{"formula": "TaCr2C2N", "sg": "Amm2", "xc": "MACE-MPA-0 (machine-learned potential)", "average volume per atom [A^3/atom]": 9}
{"formula": "H3BOF4", "sg": "P-1", "case": "6 GPa", "xc": "rVV10", "average volume per atom [A^3/atom]": 8, "experiment": "H3BOF4 (P-1) at ambient pressure: volume = 9.84 Å³/atom (diffraction)"}
{"formula": "HfTiNbGa", "sg": "P4mm", "xc": "HSE06 hybrid DFT", "average volume per atom [A^3/atom]": 18}
{"formula": "Ta2Se", "sg": "P4/nmm", "case": "+0.8% uniaxial strain along [100]", "xc": "optB88-vdW", "average volume per atom [A^3/atom]": 19, "experiment": "unstrained Ta2Se (P4/nmm): volume = 18.67 Å³/atom (diffraction)"}
{"formula": "CsAuTe", "sg": "Cmcm", "xc": "MACE-MPA-0 (machine-learned potential)", "average volume per atom [A^3/atom]": 45, "experiment": "CsAuTe (Pmma): volume = 39.55 Å³/atom (diffraction)"}
{"formula": "Zr2VSe3Te3", "sg": "P3m1", "xc": "r2SCAN+rVV10", "average volume per atom [A^3/atom]": 27}
{"formula": "hexagonal LiO", "sg": "P63/mmc", "case": "-0.5% uniaxial strain along [11-20]", "xc": "DFT (PBEsol)", "average volume per atom [A^3/atom]": 8, "experiment": "unstrained LiO (P63/mmc): volume = 8.47 Å³/atom (diffraction)"}
{"formula": "In5PSb4", "sg": "R3m", "case": "-3% biaxial strain in the (0001) plane", "xc": "r2SCAN meta-GGA", "average volume per atom [A^3/atom]": 32}
{"formula": "TaNiCo2Cu2", "sg": "Imm2", "xc": "r2SCAN meta-GGA", "average volume per atom [A^3/atom]": 12}
{"formula": "RuPt2", "sg": "P-3m1", "xc": "BEEF-vdW", "average volume per atom [A^3/atom]": 15}
{"formula": "YSc2InN4", "sg": "Cmmm", "xc": "DFT (PBEsol)", "average volume per atom [A^3/atom]": 12}
{"formula": "HfIr2Pt", "sg": "Cmmm", "xc": "r2SCAN meta-GGA", "average volume per atom [A^3/atom]": 15}
{"formula": "Mg2Pd", "sg": "I4/mmm", "xc": "PET-OMat-S (machine-learned potential)", "average volume per atom [A^3/atom]": 18}
{"formula": "Ca2ScRuO6", "sg": "Fm-3m", "xc": "DFT-LDA", "remark": "not the ground state; doubtful", "average volume per atom [A^3/atom]": 12}
{"formula": "TaW2ReP4", "sg": "P-6m2", "xc": "DFT (PBEsol)", "average volume per atom [A^3/atom]": 14}
{"formula": "ordered Ga0.25Al0.75P0.5Sb0.5", "sg": "P-4m2", "case": "[001] axis strained uniaxially by +2%", "xc": "DFT (PBEsol)", "average volume per atom [A^3/atom]": 24}